Computed values

MACE-MPA-0+D3(BJ) (machine-learned potential) predicts that ordered InSe0.75S0.25 (space group R3m) (+1% uniaxial strain along [11-20], other dimensions held) (remark: without LO-TO splitting) has a highest phonon wavenumber at q = 0 (without LO–TO splitting) of 262 1/cm. LDA predicts that LiAgTa2O6 (space group R3) has an enthalpy of formation of -2.66 eV/atom. vdW-DF3-opt1 gives Na2CdSnSe4 (space group I-4) (remark: doubtful: it relaxed to a cell whose proportions differ from the given one's by over 8%) a volume of 29.5 A^3/atom. GGA-PBEsol gives BaHfAs2 (space group R-3m) a volume of 25.5 A^3/atom. LDA predicts that Li3TaSe4 (space group P-43m) (on the lattice of Li3VSe4) has a theoretical bandgap of 2.44 eV. HSE predicts that InGeTe2 (space group R-3m) has a volume of 28.1 A^3/atom. GGA-PBEsol predicts that Ba2TiMnSe6 (space group P-3m1) (+1.5% biaxial strain in the (0001) plane) (remark: not the ground state) has a N(E) within ~0.2 eV of E_F of 0.332 states/eV per atom, a spin polarisation in the vicinity of the Fermi level of -6.19 %, a largest atomic spin magnetic moment of 2.690 μ_B, a total energy per atom referenced to zero strain of 2.984 meV atom⁻¹ and an average in-plane stress (tensile positive) of 1.278 GPa. In the lab, unstrained SiO2 (P42/mnm) shows an optical gap of 8.75 eV (single crystal, 290 K, optical absorption threshold). sX-LDA predicts that β-cristobalite silica (space group I-42d) (-2% uniaxial strain along [110]) has a theoretical lowest direct bandgap of 7.450 eV.